Simulation summary

## LaPt (Cmcm), constrained to the LaAu lattice
PW91 results
DOS within ~0.2 eV of E_F: 0.758 states/eV per atom
mean carrier speed at the Fermi energy: 5.290 10⁵ m/s

## Ti2Mo2VN5 (I4mm)
LAK results
DOS within ~0.2 eV of E_F: 0.467 states/eV per atom

## ScCrH2 (Pmmm), +1% [001] uniaxial strain
GGA-PBE results
DOS within ~0.2 eV of E_F: 0.417 states/eV per atom
mean carrier speed at the Fermi energy: 3.218 10⁵ m/s
spin polarization near E_F: -11.62 %
highest spin magnetic moment among all atomic sites: 1.789 Bohr magnetons

## CdPbAs2 (P-4m2), under an applied pressure of 8 GPa
DFT-LDA results
DOS within ~0.2 eV of E_F: 0.127 states/eV per atom

## TiMoN2 (P63/mmc), under an applied pressure of 12 GPa
r2SCAN meta-GGA results
DOS within ~0.2 eV of E_F: 0.585 states/eV per atom

## WPF (P-6m2)
DFT-LDA results
DOS within ~0.2 eV of E_F: 0.893 states/eV per atom

## PtTi (Pm-3m), on the lattice of CoTi
GGA-PBE results
DOS within ~0.2 eV of E_F: 1.268 states/eV per atom
mean carrier speed at the Fermi energy: 4.506 10⁵ m/s

## PtNi3SiGe3 (Pm), (001) biaxial strain, ε = -2%
SCAN results
DOS within ~0.2 eV of E_F: 0.317 states/eV per atom

## AgInCuSn (Pm)
r2SCAN meta-GGA results
DOS within ~0.2 eV of E_F: 0.324 states/eV per atom

## Mo3Ru6Co (P3m1), (0001) biaxial strain, ε = -0.75%
GGA-PBEsol results
DOS within ~0.2 eV of E_F: 0.981 states/eV per atom
spin polarization near E_F: 0.55 %
highest spin magnetic moment among all atomic sites: 1.295 Bohr magnetons
ΔE vs. the undeformed cell: 2.952 meV/atom
mean in-plane normal stress in the tension-positive convention: -4.582 GPa

## MoReSe4, ultrathin sheet, constrained to the MoReS4 lattice
DFT-LDA results
DOS within ~0.2 eV of E_F: 0.371 states/eV per atom

## Ni3Au (R-3m)
GGA-PBEsol results
DOS within ~0.2 eV of E_F: 1.505 states/eV per atom
mean carrier speed at the Fermi energy: 2.312 10⁵ m/s
spin polarization near E_F: -75.32 %
highest spin magnetic moment among all atomic sites: 0.666 Bohr magnetons

## PbSi3C2Ge2 (Cm), +1% biaxial strain in the (001) plane, other dimensions held
GGA-PBEsol results
DOS within ~0.2 eV of E_F: 0.260 states/eV per atom
ΔE vs. the undeformed cell: 1.966 meV/atom
mean in-plane normal stress in the tension-positive convention: 1.815 GPa

## half-Heusler LiInGe (F-43m)
GGA-PBE results
remark: doubtful
DOS within ~0.2 eV of E_F: 0.039 states/eV per atom

## indium(I) fluoride (Pm-3m)
r2SCAN meta-GGA results
DOS within ~0.2 eV of E_F: 0.036 states/eV per atom

## Au3In3N2Bi2 (P4mm)
r2SCAN meta-GGA results
DOS within ~0.2 eV of E_F: 0.395 states/eV per atom

## CoFe2 (Fmmm), (001) biaxial strain, ε = -3%
r2SCAN meta-GGA results
DOS within ~0.2 eV of E_F: 0.415 states/eV per atom
mean carrier speed at the Fermi energy: 5.566 10⁵ m/s
spin polarization near E_F: -38.41 %
highest spin magnetic moment among all atomic sites: 2.679 Bohr magnetons

## HfRhGe (P-62m), at 6 GPa
SCAN results
DOS within ~0.2 eV of E_F: 0.565 states/eV per atom

## fcc platinum
GGA-PBEsol results
DOS within ~0.2 eV of E_F: 1.890 states/eV per atom
mean carrier speed at the Fermi energy: 4.143 10⁵ m/s
Hill shear modulus: 72.99 GPa
Young's modulus (Voigt–Reuss–Hill average): 202.2 GPa
C11: 368.1 GPa
C12: 256.6 GPa
experiment: shear modulus 61 GPa (polycrystal, 291 K, pure, cast), Young's modulus 168 GPa (293 K), C11 347 GPa (cubic, single crystal, 298 K), C12 251 GPa (cubic, single crystal, 298 K)

## ordered Si0.5Ge0.4Sn0.1 (R3m), under an applied pressure of 4 GPa
GGA-PBEsol results
DOS within ~0.2 eV of E_F: 0.101 states/eV per atom

## MnS (Fm-3m)
GGA-PBEsol results
remark: not the ground state
DOS within ~0.2 eV of E_F: 0.621 states/eV per atom
mean carrier speed at the Fermi energy: 5.740 10⁵ m/s
spin polarization near E_F: -20.69 %
highest spin magnetic moment among all atomic sites: 3.831 Bohr magnetons
experiment: ordered moment 4.54 μB (for Mn, at 4.2 K, by neutron diffraction)

## titanium monoaluminide (P-6m2), (11-20) biaxial strain, ε = -1.6%
GGA-PBE results
DOS within ~0.2 eV of E_F: 1.266 states/eV per atom
mean carrier speed at the Fermi energy: 2.923 10⁵ m/s
ΔE vs. the undeformed cell: 2.496 meV/atom
mean in-plane normal stress in the tension-positive convention: -1.453 GPa

## TiPtTe4 (P2/m), at 6 GPa
GGA-PBEsol results
DOS within ~0.2 eV of E_F: 0.585 states/eV per atom
highest spin magnetic moment among all atomic sites: 0.000 Bohr magnetons

## La2CoSnO6 (P4/mmm), under an applied pressure of 6 GPa
GGA-PBEsol results
remark: doubtful: the k-mesh, or the interpolation on it, may be too coarse
DOS within ~0.2 eV of E_F: 0.167 states/eV per atom
spin polarization near E_F: -18.24 %

## divanadium hydride (C222)
r2SCAN meta-GGA results
DOS within ~0.2 eV of E_F: 0.639 states/eV per atom
mean carrier speed at the Fermi energy: 3.525 10⁵ m/s

## cubic strontium ferrate(IV)
GGA-PBE results
DOS within ~0.2 eV of E_F: 0.216 states/eV per atom
spin polarization near E_F: -23.68 %
highest spin magnetic moment among all atomic sites: 2.779 Bohr magnetons
Hill shear modulus: 93.11 GPa
Young's modulus (Voigt–Reuss–Hill average): 231.2 GPa
C11: 253.3 GPa
experiment: ordered moment 2.7 μB (cubic perovskite, for Fe, spiral order, near-stoichiometric oxygen)

## arsenic (Cmce), -1.5% [001] uniaxial strain
DFT-LDA results
DOS within ~0.2 eV of E_F: 0.113 states/eV per atom
ΔE vs. the undeformed cell: 0.666 meV/atom
uniaxial stress (+ tensile, − compressive): -0.634 GPa

## WNbTe4 (P-6m2), at 4 GPa
rev-vdW-DF2 results
DOS within ~0.2 eV of E_F: 0.588 states/eV per atom

## Al3Co (Imm2)
DFT-LDA results
DOS within ~0.2 eV of E_F: 0.347 states/eV per atom
mean carrier speed at the Fermi energy: 4.562 10⁵ m/s

## gamma-molybdenum monocarbide
PBE+SOC results
DOS within ~0.2 eV of E_F: 0.221 states/eV per atom
mean carrier speed at the Fermi energy: 5.428 10⁵ m/s

## MnFeNi6 (P4/mmm)
GGA-PBEsol results
DOS within ~0.2 eV of E_F: 0.762 states/eV per atom
spin polarization near E_F: -36.13 %
highest spin magnetic moment among all atomic sites: 3.213 Bohr magnetons

## Nb4AsP3 (Pmm2), +2% biaxial strain in the (001) plane
r2SCAN meta-GGA results
DOS within ~0.2 eV of E_F: 0.134 states/eV per atom
ΔE vs. the undeformed cell: 14.29 meV/atom
mean in-plane normal stress in the tension-positive convention: 7.056 GPa